Simulation summary

* rhombohedral Cs5CuSb2 (space group R-3m), (11-20) surface, 12.7 Å film: HSE03 IP 2.08 eV
* Ni9SiSb2 (space group P4/mmm), neutral Ni-on-Sb antisite, 48-atom cell: r2SCAN average nearest-neighbor outward relaxation at the defect site -0.062 angstrom, maximum atomic displacement in the host lattice 0.074 angstrom
* orthorhombic FeCo (space group Pmma): PBEsol cell volume per atom 10.0 Å^3/atom; vs measured: FeCo (Pm-3m): volume 11.66 Å³/atom (diffraction)
* monoclinic KTlS (space group P21/m), (100) surface, 5.6 Å film: HSE06 computed lowest direct band-gap energy E_dir 2.326 eV
* Hf2FeCu (space group Fm-3m), (110) surface, 6.7 Å film: PBEsol WF 4.11 eV
* tetragonal Sr5SSe4 (space group I4/mmm), (100) surface, 6.5 Å film: HISS computed E_gap 2.14 eV
* La5AgSn2 (space group I4/mmm), Zn substituting for Ag, 1 in 4: r2SCAN electronic density of states near the Fermi level (within about 0.4 eV) 1.018 states/eV per atom
* Ca2MgO3 (space group Immm), (001) surface, 9.8 Å film: rMS-RPBEl CBM depth below vacuum 0.93 eV
* SrPt2In2 (space group P-1), Ga substituting for In (4-fold site), 1 in 12: r2SCAN energy of substitution -0.08 eV
* tetragonal Pt5SnP (space group P4/mmm), neutral missing platinum atom (v_Pt) (11-fold site), 28-atom cell: HSE03 electronic density of states near the Fermi level (within about 0.4 eV) 0.301 states/eV per atom
* Ta3NbS8 (space group R3m): rev-vdW-DF2 cell volume per atom 19.4 Å^3/atom
* trigonal Ni9Ga3B2C (space group P-3m1): r2SCAN electronic density of states near the Fermi level (within about 0.4 eV) 0.524 states/eV per atom
* α-MoTe2, vanadium dopant on a molybdenum site, 1 in 8: r2SCAN+rVV10 lattice constant a 3.552 angstrom, c lattice constant 14.08 angstrom, average of the 6 shortest interatomic distances from the doping site 2.682 angstrom, relative variation of the volume per atom -0.148 %
* monoclinic La5Ag4 (space group C2/m), (010) surface, 4.0 Å film: vdW-DF-cx WF 1.93 eV
* tetragonal La3CuN3 (space group P4/mmm), neutral missing nitrogen atom (v_N) (next to 1 Cu), 28-atom cell, from the pure elements: PBEsol formation energy 2.80 eV
* trigonal KCaSbI6 (space group P312), (11-20) surface, 3.9 Å film: r2SCAN surface energy per unit area 0.17 J/m^2